According to r2SCAN meta-GGA, the (1 1 0) face of CaGdPt4 in F-43m has a WF of 3.88 eV. According to r2SCAN meta-GGA, CaAgSi2 in Cmcm has a G-modulus of 47 GPa and a Young's modulus of 118 GPa. At the r2SCAN meta-GGA level, SrGeSe2 in P21/c (temperature: 300) shows a r2SCAN-BTE phonon thermal conductivity at room temperature, maximised over all directions of 2.89 W m⁻¹ K⁻¹, an isotropic average of the lattice thermal conductivity tensor at room temperature without isotopic disorder (phonon Boltzmann equation, r2SCAN meta-GGA) of 2.10 W m⁻¹ K⁻¹, a τ_4ph⁻¹/τ_tot⁻¹ for heat-carrying modes (r2SCAN-BTE, T = 300 K) of 8.5 %, a thermal-conductivity-weighted median phonon mean free path at room temperature from r2SCAN BTE calculations of 13.5 nm, an a-axis lattice thermal conductivity at room temperature (r2SCAN, phonon BTE) of 2.25 W m⁻¹ K⁻¹ and a component of the lattice thermal conductivity tensor along b at room temperature (DFT-r2SCAN, BTE) of 1.19 W m⁻¹ K⁻¹. According to r2SCAN meta-GGA, Ti3ON in C2/m has an imaginary part of the interband dielectric function averaged over 800–2500 nm of 38.4, a spectrally averaged (700–1350 nm) volume-normalised absorption of a small nanosphere in water of 4.5 μm² per μm³ and a spectrally averaged (400–700 nm) volume-normalised absorption of a small nanosphere in water of 14.8 μm² per μm³. According to r2SCAN meta-GGA, TiGeSi in Cmcm has a bulk modulus of 125 GPa. According to r2SCAN meta-GGA, the (1 1 1) face of TiW7 in P4/mmm has a specific surface energy of 3.81 J m⁻². According to r2SCAN meta-GGA, Cs3Cr2Br9 in P63/mmc has an average volume per atom of 34.2 Å³ per atom. When Cs3Cr2Br9 (P63/mmc) is measured, the volume is 32.56 Å³/atom (diffraction). At the r2SCAN meta-GGA level, the (1 1 0) face of AgMg2GaTe4 in I-42m shows a specific surface energy of 0.33 J m⁻². According to r2SCAN meta-GGA, Ba2S3 in C2/c has a magnetic moment per atom of 0.00 μB/atom. According to Boltzmann equation in r2SCAN, alpha-gallium oxide in R-3c has a r2SCAN BTE coherent share of κ_lat at room temperature of 3.53 %, a max-to-min anisotropy ratio of the phonon thermal conductivity at room temperature from r²SCAN BTE calculations of 1.19, a κ_lat along the lowest-conductivity axis (T = 300 K, BTE, r²SCAN) of 14.13 W m⁻¹ K⁻¹, a mean relative phonon linewidth at room temperature (BTE, r2SCAN) of 1.97 % and an avg. lattice thermal conductivity (LTC) at room temperature with the r2SCAN meta-GGA of 15.0 W m⁻¹ K⁻¹. Measurements on Ga2O3 (β, C2/m) find a thermal conductivity of 21 W/(m K). At the r2SCAN meta-GGA level, RuSn in P213 shows a r2SCAN-BTE phonon thermal conductivity at room temperature, maximised over all directions of 5.04 W m⁻¹ K⁻¹. At the DD-RSH-CAM with spin-orbit coupling level, zinc chromate in Cmcm shows a computed electronic band gap of 4.80 eV.